DFT-PBE predicts that TaWC₂ in R-3m (-3% equibiaxial strain in (10-10)) has an atomic volume of 10.5 A^3/atom.

SevenNet-0 (machine-learned potential) gives In2Y3Al3N8 in Cm an atomic volume of 14.9 A^3/atom.

PET-OMat-S (machine-learned potential) gives EuCo₃Ag₂ in P6/mmm a formation enthalpy of 0.17 eV atom⁻¹.

PET-OMAD-S (machine-learned potential) gives ordered Mg₀.₅Zn₀.₅O in P3m1 (-1.5% equibiaxial strain in (0001)) an energy relative to the unstrained structure of 3.500 meV/atom and an avg. in-plane stress (+ = tension) of -3.282 GPa.

DFT-PBEsol gives BaNi₂GeAs in C2/m an atomic volume of 19.6 A^3/atom.

DFT-r2SCAN predicts that AgIn in C2/m (+3% biaxial strain in the (001) plane) has an atomic volume of 21.8 A^3/atom.

DFT-PBEsol predicts that a sheet of WMoTe4 (+1.2% biaxial strain in its plane) has a mean nearest-neighbour distance of 2.731 Å, a height difference Δz between the highest and lowest atoms of 4.114 Å, a shortest W–X distance (X in the first shell) of 2.691 Å and a maximum distance from W to its first-shell neighbors of 2.865 Å.

Experiment gives PbGa2O4 (P1) a volume of 15.07 Å³/atom (diffraction). SevenNet-l3i5 (machine-learned potential) predicts that PbGa₂O₄ in Cc has an atomic volume of 15.8 A^3/atom.

PBE0@PBE gives SnSi₅ in Imm2 (under an applied pressure of 1.5 GPa) a computed band-gap energy of 1.46 eV.

EAM (force field) predicts that Co₂NiAg in P3m1 (uniaxial strain ∥ [0001]: +1%, transverse dimensions constant) has an energy relative to the unstrained structure of 0.928 meV/atom and a uniaxial stress σ (positive in tension) of 2.296 GPa.

DFT-PBE predicts that RuNiAl3 in I4mm (at 5 GPa) has a relative volume change of -3.015 %.

rev-vdW-DF2 predicts that W2S3Se in P-6m2 has a computed lowest direct band-gap energy E_dir of 1.068 eV.

DFT-PBEsol predicts that PbSi7 in R3m has an atomic volume of 22.0 A^3/atom.

rev-vdW-DF2 predicts that Si3C2Ge in P3m1 (at 2 GPa) has an atomic volume of 13.5 A^3/atom.

rSCAN predicts that Zr₃Cu₂Zn in Fd-3m has an atomic volume of 17.3 A^3/atom.

DFT-PBE predicts that Ba₂BiTaO₆ in Pmm2 has a maximum distance from Bi to its first-shell neighbors of 2.460 Å.